Computed values

At the HSE06+D3 level, C6Cl4O2 (P21/c) shows a volume of 17.7 Å³/atom. Experiment gives it a volume of 16.71 Å³/atom (123 K, diffraction).

According to vdW-DF-cx, LaNi4Si (Cmmm, No. 65) has a density of states within about 0.2 eV of the Fermi level of 0.635 states/eV per atom.